Within WC, L12 Pt3Ag (Pm-3m) (+1.5% uniaxial strain along [111]) is found to have a density of states within about 0.2 eV of the Fermi energy of 0.951 states/eV per atom and an average band velocity magnitude at EF of 4.107 10⁵ m/s.

CTe2 (P4_2/mnm) (at 3 GPa) was studied in rev-vdW-DF2, where its volume per atom equals 29.1 Å^3/atom.

Co4GePd4Si3 (I4mm) was studied in hybrid DFT (HSE06), where its calculated VBM–CBM gap equals 0.00 eV.

AsLaPt (I4_1md) was studied in MACE-MPA-0 (machine-learned potential), where its lowest optical phonon frequency at Γ (imaginary shown as negative) equals 14.89 cm-1.

Ag2In5 (C2/m) (on the lattice of Cu2In5) was studied in DFT (PBEsol), where its avg. NN distance rNN equals 2.890 angstrom and its average of the 6 shortest interatomic distances from the Ag site equals 2.835 angstrom.

Be2CuScTe4 (I-42m) was studied in DFT (r2SCAN), where its compression modulus equals 53 GPa.

Within MACE-MPA-0 (machine-learned potential), CoGe2HfNb (C2/m) (+2% biaxial strain in the (001) plane, other dimensions held) is found to have a strain-induced change in total energy of 14.61 meV per atom and a half-trace of the in-plane stress tensor (compression negative) of 6.883 GPa.

Within DFT (PBEsol), B19 IrMo is found to have a reflectance R at λ = 589 nm of 58.28 % and a n at 193 nm of 1.095.

Within DFT (PBEsol), Ni5Zn (P-62m) is found to have a heat of formation of -0.06 eV/atom.

Co4Ir2MoW (Amm2) was studied in DFT (PBEsol), where its maximum first-shell bond length around iridium equals 2.696 angstrom.

Within mBEEF, CN2Ni (P6_3/mmc) (remark: not the ground state; doubtful) is found to have a volume per atom of 9.4 Å^3/atom. When it is measured, the volume is 9.98 Å³/atom (293 K, diffraction).

Within DFT (r2SCAN), Co5Ni3Ru2 (P3m1) is found to have a lattice parameter a of 2.549 angstrom, a length of lattice vector c of 20.35 angstrom, a ρ of 9.754 g/cm3 and an avg. NN distance rNN of 2.481 angstrom.

H3In (R-3c) (at 10 GPa) was studied in DFT (PBEsol), where its density of states within about 0.2 eV of the Fermi energy equals 0.037 states/eV per atom.

Ag2CuAu9 (C2/m) (+0.75% biaxial strain in the (100) plane) was studied in SevenNet-0 (machine-learned potential), where its volume per atom equals 17.7 Å^3/atom.

Fe3Pd (P2/m) was studied in BEEF-vdW (remark: without LO-TO splitting), where its highest-frequency Γ mode without LO–TO splitting equals 262 cm-1.

Within DFT (PBEsol), BaHfSe3 (Amm2) is found to have a lowest optical phonon frequency at Γ (imaginary shown as negative) of 13.93 cm-1, a photon energy at which the absorption coefficient reaches 10 μm⁻¹ of 1.374 eV, a reflectance R at λ = 589 nm of 37.70 %, a n at 589 nm of 3.723, an imaginary refractive index (589 nm) of 1.262 and a n at 193 nm of 2.036.